Simulation summary

La3As2Sb [P-3m1] was studied in HSE06 (remark: without LO-TO splitting), where its ω_max(Γ) equals 183 cm⁻¹.

Within r2SCAN, ordered Ga0.25Al0.75Sb0.75As0.25 [Pmm2, orthorhombic] ((100) plane strained biaxially by +0.75%) (remark: without LO-TO splitting) is found to have an ω_max(Γ) of 343 cm⁻¹.

Within PBEsol, BaHgAsH [P4/nmm, tetragonal] ((001) plane strained biaxially by -1.5%) (remark: without LO-TO splitting) is found to have an ω_max(Γ) of 775 cm⁻¹.

Within r2SCAN, Sr2MnO2Cl2 [I4/mmm] (remark: without LO-TO splitting) is found to have an ω_max(Γ) of 492 cm⁻¹.

Within PBEsol, Ti2FeIr2CuGa2 [P-4m2, tetragonal] (remark: without LO-TO splitting) is found to have an ω_max(Γ) of 304 cm⁻¹.

Within MACE-MPA-0 (machine-learned potential), AuNiO2 [P63/mmc, hexagonal] (remark: without LO-TO splitting) is found to have an ω_max(Γ) of 501 cm⁻¹.

Within r2SCAN, L12 Pd3Sn [Pm-3m] (+3.6% biaxial strain in the (001) plane, other dimensions held) (remark: without LO-TO splitting) is found to have an ω_max(Γ) of 167 cm⁻¹.

LaCdSi2 [P-3m1] was studied in PBEsol (remark: without LO-TO splitting), where its ω_max(Γ) equals 294 cm⁻¹.

arsenic trioxide [P31c, trigonal] was studied in HSE06 (remark: without LO-TO splitting), where its ω_max(Γ) equals 817 cm⁻¹. When As2O3 (P21/c) is measured, the highest zone-centre phonon is 814 cm⁻¹ (Raman).

Zr2AgAuZn2 [P-6m2] was studied in HSE06 (remark: without LO-TO splitting), where its ω_max(Γ) equals 234 cm⁻¹.

Ga7As6Sb [R3m, rhombohedral] was studied in r2SCAN (remark: without LO-TO splitting), where its ω_max(Γ) equals 277 cm⁻¹.

Within r2SCAN, Pb2ZnSe3 [Cc, monoclinic] (same cell size and shape as Cd2ZnSe3) (remark: without LO-TO splitting) is found to have an ω_max(Γ) of 264 cm⁻¹.

antiperovskite Sc3InN [Pm-3m, cubic] (uniaxially strained by -1% along [111]) was studied in HSE06 (remark: without LO-TO splitting), where its ω_max(Γ) equals 484 cm⁻¹.

Within r2SCAN, ordered Mo0.75W0.25S3 [P1, triclinic] (remark: without LO-TO splitting) is found to have an ω_max(Γ) of 565 cm⁻¹.

Within r2SCAN, Rb2LiAlF6 [P-3m1, trigonal] ((11-20) biaxial strain, ε∥ = -3%, ε⊥ = 0) (remark: without LO-TO splitting) is found to have an ω_max(Γ) of 756 cm⁻¹.

Pb2HgSSe2 [P3m1, trigonal] (same cell size and shape as Cd2HgSSe2) was studied in SevenNet-0 (machine-learned potential) (remark: doubtful: a control may not isolate what it is meant to, or may not be quite as described; without LO-TO splitting), where its ω_max(Γ) equals 223 cm⁻¹.